Calculated properties

Formula; Space group; measured; Functional; Calculated band gap [eV]
β-KSiH3; -; -; HSE06; 3.24
Ti2HfSc5N8; #12; -; r2SCAN; 0.00
GdAgTi2O6; Pmn21; -; HSE06; 2.98
W2SiS6; #164; -; G0W0 with spin-orbit coupling; 1.25
WBi4O8Te; #46; -; r2SCAN; 0.42
ordered ZnTe0.5S0.5; #8; ZnTe0.5S0.5 (alloy): band gap = 2.36 eV; G0W0 with spin-orbit coupling; 2.29
BPH4; #19; -; HSE06; 6.38
Ta3LaSr2O11; #201; -; PBE0; 2.69
delafossite ScCuO2; #166; optical gap = 3.88 eV (3-layer polytype, powder, UV-vis absorption spectra); DD-r2SCANH with spin-orbit coupling; 3.93
Au2Zn3; Fdd2; -; r2SCAN+rVV10; 0.00
2H-AlP; -; AlP (sphalerite, F-43m): band gap = 2.5 eV (298 K); DD-RSH-CAM; 2.87
Tl2Ag2Mo9Se11; C2/c; -; HSE06; 1.48